Calculated properties

In experiments on ZrSiO4 (metamict zircon), the transverse speed of sound is 4.086 km/s (298 K, metamict, Hill average of single-crystal constants, ultrasonic pulse). In experiments on ZrSiO4 (phase not stated), the Poisson's ratio is 0.25 (298 K). In experiments on ZrSiO4 (zircon, I41/amd), the Debye temperature is 725 K (from elastic constants). In experiments on ZrSiO4 (zircon, metamict), the longitudinal speed of sound is 8.308 km/s (single crystal, 298 K, metamict (radiation-damaged), Hill average from single-crystal elastic constants, ultrasonic pulse).
Task: estimate the MACE-MPA-0 (machine-learned potential) result for ZrSiO4 in I-4m2.
Answer: elastic constant C44 62.05 GPa, Poisson's ratio (Hill average) 0.343, longitudinal speed of sound in a polycrystal 7.937 km/s, transverse speed of sound in a polycrystal 3.877 km/s and elastic Debye temperature 569.4 K

Q: What does PET-MAD-S 1.6 (machine-learned potential) give for ZrLiPb2 in P4/nmm?
A: The elastic constant C44 is 41.15 GPa.

Q: What does PET-OMat-S (machine-learned potential) give for Co4InZn in P-6m2?
A: The elastic constant C44 is 10.21 GPa.

Q: What does PET-MAD-S 1.6 (machine-learned potential) give for Cd2HgS2Se in P3m1?
A: The elastic constant C44 is 12.00 GPa.

In the lab, NbAs (I41md) shows a Debye temperature of 450 K (Weyl semimetal phase, single crystal, calorimetric, thermal relaxation calorimetry).
Q: What does PET-MAD-S 1.6 (machine-learned potential) give for NbAs in I41md, #109?
A: The elastic constant C44 is 91.50 GPa, the Poisson's ratio (Hill average) is 0.266, the longitudinal speed of sound in a polycrystal is 5.822 km/s, the transverse speed of sound in a polycrystal is 3.289 km/s and the elastic Debye temperature is 419.1 K.

Q: What does PET-OMAD-S (machine-learned potential) give for AlInSc2N4 in P4/mmm, #123?
A: The elastic constant C44 is 132.0 GPa.

Task: estimate the PET-MAD-S 1.6 (machine-learned potential) result for Sn3N4 in P31c, #159.
Answer: elastic constant C44 44.01 GPa

Q: What does PET-MAD-S 1.6 (machine-learned potential) give for In4NPAs2 in R3m, #160?
A: The elastic constant C44 is 25.31 GPa.

Q: What does MACE-MPA-0 (machine-learned potential) give for CrMoW2N4 in P-3m1, #164?
A: The elastic constant C44 is 183.4 GPa, the Poisson's ratio (Hill average) is 0.303, the longitudinal speed of sound in a polycrystal is 7.320 km/s, the transverse speed of sound in a polycrystal is 3.895 km/s and the elastic Debye temperature is 607.9 K.

When IrHfSi (orthorhombic Co2Si-type, Pnma) is measured, the Debye temperature is 323 K (ceramic, calorimetric, low-temperature heat capacity).
Q: What does PET-OMat-S (machine-learned potential) give for IrHfSi in P-62m, #189?
A: The elastic constant C44 is 103.8 GPa, the Poisson's ratio (Hill average) is 0.289, the longitudinal speed of sound in a polycrystal is 4.986 km/s, the transverse speed of sound in a polycrystal is 2.716 km/s and the elastic Debye temperature is 359.1 K.

Task: estimate the PET-OMAD-S (machine-learned potential) result for Nb3TaN4 in P3m1, #156.
Answer: elastic constant C44 32.68 GPa

Q: What does PET-OMat-S (machine-learned potential) give for MoLa2O6 in P-31m, #162?
A: The elastic constant C44 is 55.61 GPa, the Poisson's ratio (Hill average) is 0.367, the longitudinal speed of sound in a polycrystal is 5.817 km/s, the transverse speed of sound in a polycrystal is 2.669 km/s and the elastic Debye temperature is 364.0 K.

Q: What does PET-OMat-S (machine-learned potential) give for Pd2KAs2 in P4/mmm, #123?
A: The elastic constant C44 is 32.42 GPa, the Poisson's ratio (Hill average) is 0.287, the longitudinal speed of sound in a polycrystal is 3.902 km/s, the transverse speed of sound in a polycrystal is 2.134 km/s and the elastic Debye temperature is 258.3 K.

Task: estimate the MACE-MPA-0 (machine-learned potential) result for ZnCa4O5 in I4/m, #87.
Answer: elastic constant C44 69.18 GPa, Poisson's ratio (Hill average) 0.258, longitudinal speed of sound in a polycrystal 7.107 km/s, transverse speed of sound in a polycrystal 4.058 km/s and elastic Debye temperature 566.6 K

Task: estimate the GGA-PBEsol result for NaCl-type ScSb.
Answer: elastic constant C44 23.20 GPa

Experimentally, SnSb (rhombohedral, incommensurately modulated superlattice, R-3m) has a Debye temperature of 208 K (calorimetric, specific heat).
Task: estimate the optB86b-vdW result for NaCl-type SnSb.
Answer: elastic constant C44 15.34 GPa, Poisson's ratio (Hill average) 0.292, longitudinal speed of sound in a polycrystal 3.620 km/s, transverse speed of sound in a polycrystal 1.960 km/s and elastic Debye temperature 211.7 K

Q: What does GGA-PBEsol give for Fe3PdN in Pm-3m?
A: The elastic constant C44 is 88.67 GPa, the largest spin moment on one atom is 2.500 μB, the Poisson's ratio (Hill average) is 0.303, the longitudinal speed of sound in a polycrystal is 6.303 km/s, the transverse speed of sound in a polycrystal is 3.352 km/s and the elastic Debye temperature is 501.8 K.

Task: estimate the PET-OMat-S (machine-learned potential) result for Ga6Au4Rb in P-6m2, #187.
Answer: elastic constant C44 27.23 GPa, Poisson's ratio (Hill average) 0.337, longitudinal speed of sound in a polycrystal 3.092 km/s, transverse speed of sound in a polycrystal 1.533 km/s and elastic Debye temperature 187.4 K

Task: estimate the MACE-MPA-0 (machine-learned potential) result for Al2Co6C in P4/mmm, #123.
Answer: elastic constant C44 107.5 GPa, Poisson's ratio (Hill average) 0.309, longitudinal speed of sound in a polycrystal 6.647 km/s, transverse speed of sound in a polycrystal 3.492 km/s and elastic Debye temperature 527.0 K

Q: What does PET-OMat-S (machine-learned potential) give for Al2InNP2 in I-4m2, #119?
A: The elastic constant C44 is 51.85 GPa.

Measurements on Ir (Fm-3m) find a C44 of 256 GPa (single crystal, 300 K).
Q: What does LDA give for fcc Ir in Fm-3m, #225?
A: The elastic constant C44 is 292.3 GPa.

Q: What does PET-OMat-S (machine-learned potential) give for Cd4MgTe5 in I-4m2, #119?
A: The elastic constant C44 is 18.07 GPa.

Task: estimate the SevenNet-l3i5 (machine-learned potential) result for AlGaIn2O6 in P-6m2, #187.
Answer: elastic constant C44 95.68 GPa, Poisson's ratio (Hill average) 0.305, longitudinal speed of sound in a polycrystal 6.726 km/s, transverse speed of sound in a polycrystal 3.560 km/s and elastic Debye temperature 522.9 K

Measurements on Ni3Ge (Pm-3m) find a C44 of 103 GPa (single crystal).
Q: What does LDA give for L12 Ni3Ge in Pm-3m?
A: The elastic constant C44 is 125.7 GPa, the Poisson's ratio (Hill average) is 0.312, the longitudinal speed of sound in a polycrystal is 6.280 km/s, the transverse speed of sound in a polycrystal is 3.281 km/s and the elastic Debye temperature is 497.6 K.